First-principles data

With HSE06 hybrid DFT, we obtain for AuAlSe2 (P42/m) a theoretical smallest direct gap of 4.082 eV.

With r2SCAN+rVV10, we obtain for tetragonal scheelite VBiO4 a volume of 12.6 Å³/atom. In the lab, VBiO4 (Pbcn) shows a volume of 13.51 Å³/atom (diffraction).

With HSE06 hybrid DFT, we obtain for Ga5N4As (I-4m2) a theoretical band gap of 0.00 eV.

With rVV10, we obtain for Ga2MnO4 (P-3m1) (remark: not the ground state) a volume of 12.0 Å³/atom.